Simulation summary

- (0 0 1) MgZrCo surface [Cmcm, #63], 11.9 Å film: PBEsol calculated band gap 0.00 eV
- (0001) RuPt₂Al₄ surface [R3̄m, #166], 13.7 Å film: PBEsol calculated band gap 0.00 eV
- (1 1 0) BaNb₂O₆ surface [C2/m, #12], 10.8 Å film: PBEsol calculated band gap 3.76 eV; vs lab value: bulk BaNb2O6 (C2221): band gap 3.84 eV (powder, diffuse reflectance)
- (1 0 0) Ca₂Ni₂Zn surface [Immm, #71], 4.1 Å film: r2SCAN calculated band gap 0.00 eV
- In₅AsSb₄ [R3̄m, #166]: HSE06 calculated band gap 0.00 eV
- TlIn4I5 [Immm]: HSE06 calculated band gap 1.97 eV
- (0 1 0) CaLaAgTe₃ surface [P2₁/m, #11], 10.8 Å film: PBEsol calculated band gap 0.75 eV
- Cs2In2As2S, (110) film, about 12 Å thick (on the ordered crystal's own axes): SCAN+rVV10 calculated band gap 1.35 eV
- (1 0 0) CdHg₂Te₃ surface [I4̄m2, #119], 4.6 Å film: r2SCAN calculated band gap 1.66 eV
- (1 0 0) BeHgZnS₃ surface [Imm2, #44], 7.4 Å film: HSE06 calculated band gap 2.29 eV
- TlSbF6 [C2/m]: TASK calculated band gap 5.83 eV
- (1 0 0) Lu₂Au₂Sn surface [P4₂/mnm, #136], 11.6 Å film: HSE06 calculated band gap 0.00 eV
- NbMoSe₃Te [Pmn2₁, #31], ultrathin sheet, 2 layers: rVV10 calculated band gap 0.00 eV
- Fr2TeS2 [Cmc21]: r2SCAN+rVV10 calculated band gap 1.54 eV
- (112̄0) BaSrPdAl surface [R3m, #160], 4.4 Å film: HSE06 calculated band gap 0.00 eV
- YIrGe [Pnma], (010) surface, 4.3 Å film: HISS calculated band gap 0.00 eV
- (0 1 0) CaMg₅Cu₂ surface [Immm, #71], 12.3 Å film: HSEsol calculated band gap 0.00 eV
- Fr₂WBr₆, thin film exposing the (111) face, about 12 Å thick (on the ordered crystal's own axes), with Cl for the outermost Br: BEEF-vdW calculated band gap 0.00 eV
- Ca2H3Br [P-3m1]: PBEsol calculated band gap 1.38 eV
- (1 0 0) Rh₂In₂Sn surface [P4/mbm, #127], 7.1 Å film: HSE06 calculated band gap 0.00 eV
- (1 0 0) HfTi₃P₂ surface [I4mm, #107], 5.4 Å film: PBEsol calculated band gap 0.00 eV
- Zr4AuGa [P4/mcc], (101) surface, 4.2 Å film: HSE06 calculated band gap 0.00 eV
- (1 0 0) Fr₅AuBr₄ surface [I4/mmm, #139], 5.2 Å film: HISS calculated band gap 3.43 eV
- (1 1 0) Cd₂OSe surface [I4̄2d, #122], 5.9 Å film: HSE06 calculated band gap 2.06 eV
- V₅SeS₃ [Cm, #8]: r2SCAN calculated band gap 0.00 eV
- (0 1 0) Mg₂CdSe₃ surface [Cc, #9], 19.0 Å film: HSE06 calculated band gap 2.99 eV
- PtSi, thin film exposing the (110) face, about 8 Å thick, with Ge for the outermost Si: r2SCAN calculated band gap 0.00 eV
- Mn₄NiAuN₂ [P6̄m2, #187]: HSEsol calculated band gap 0.00 eV
- (112̄0) Co₃PdNi₂ surface [P6̄m2, #187], 7.6 Å film: HSE06 calculated band gap 0.00 eV
- (1 1 0) TaNb₄CN₄ surface [I4mm, #107], 8.8 Å film: HSEsol calculated band gap 0.00 eV
- NdIrSi₃ [I4mm, #107]: BEEF-vdW calculated band gap 0.00 eV
- (1 1 0) PdTl₂F₆ surface [Fm3̄m, #225], 12.1 Å film: HSE06 calculated band gap 3.77 eV